At the MACE-MPA-0 (machine-learned potential) level, Zr3Mn2Pd [P4/mmm] shows a lowest optical phonon at the zone centre (negative if imaginary) of 60.06 cm⁻¹.

At the PET-OMat-S (machine-learned potential) level, CoIr2PdGe4 [Pm] shows a bulk modulus of 155 GPa.

At the MS1 level, CaAt2 [P-3m1] shows a hole mass (harmonic mean over directions) of 0.660 m_e.

According to MACE-MPA-0+D3(BJ) (machine-learned potential), Al6As5Sb [Pm] has an energy of formation of -0.36 eV per atom.

At the r2SCAN meta-GGA level, ZrRh4Ga3 [R-3m] ((0001) plane strained biaxially by -1%) shows a volume of 14.4 Å³ per atom.

According to CHGNet 0.3.0 (machine-learned potential), Zn2Ge2PAs3 [P1] (-1% uniaxial strain along [100]) has an energy relative to the unstrained cell of 0.195 meV/atom and a uniaxial stress, positive in tension of -0.283 GPa.

According to MS-B86bl, Y2Hg2In [P4/mbm] (-4.5% biaxial strain parallel to (100), zero out-of-plane strain) has a density of states within about 0.2 eV of the Fermi level of 0.593 states/eV per atom.

According to DFT (PBEsol), hcp Ni has a volume of 10.4 Å³ per atom. Experimentally, Ni (Fm-3m) has a volume of 10.94 Å³/atom (diffraction).

At the PET-MAD-S 1.6 (machine-learned potential) level, Cs3NbO2S2 [Imm2] (remark: doubtful: it relaxed to a cell whose proportions differ from the given one's by over 8%) shows a volume of 33.6 Å³ per atom.

According to r²SCAN+D3(BJ), C12H8AgN5O3 [C2] (pressurized to 2 GPa) has a lattice constant a of 26.63 Å, a lattice constant b of 6.205 Å, a lattice constant c of 3.408 Å, a density of 2.244 g/cm³, a mean distance to the nearest neighbour of 1.192 Å and a shortest distance from H to its first shell of neighbours of 1.078 Å.

According to r²SCAN+SOC, Sn3Ge2Si7 [P3m1] ((11-20) plane strained biaxially by +2%) has a volume of 24.7 Å³ per atom.

According to DFT (PBEsol), In5Al2As3Sb4 [R3m] has an energy of formation of -0.13 eV per atom.

At the SevenNet-0 (machine-learned potential) level, Sr2ZrO2S2 [I4/mmm] shows a bulk modulus of 91 GPa.

According to GW (G0W0@PBEsol), AsTe [Fm-3m] has a density of states within about 0.2 eV of the Fermi level of 0.551 states/eV per atom and a mean Fermi velocity of 14.28 10⁵ m/s.

At the HSE06 hybrid DFT level, Sr2LaO3F [P4/nmm] shows a density of 4.671 g/cm³, a mean distance to the nearest neighbour of 2.297 Å, a lattice constant a of 4.506 Å, a lattice constant c of 13.35 Å and a mean distance from the La site to its 5 nearest neighbours of 2.306 Å.

At the HSEsol level, MgCdZn4O6 [P3] shows a calculated smallest direct gap of 2.431 eV.